First-principles data

As4Te3 (space group R-3m) by mTASK -> calculated band gap 0.00 eV
Al3AgTi2 (space group Cmmm), biaxially strained by +1.5% in the (010) plane by r2SCAN (remark: without LO-TO splitting) -> highest zone-center phonon 325 cm-1
BaHN (space group Pnma) by PBEsol (remark: without LO-TO splitting) -> highest zone-center phonon 3156 cm-1
L12 PtFe3 (space group Pm-3m), biaxially strained by +1.5% in the (111) plane by SCAN -> magnetic moment 2.33 μB/atom [measured: unstrained Fe0.75Pt0.25 (Pm-3m): saturation moment per atom 2.15 μB]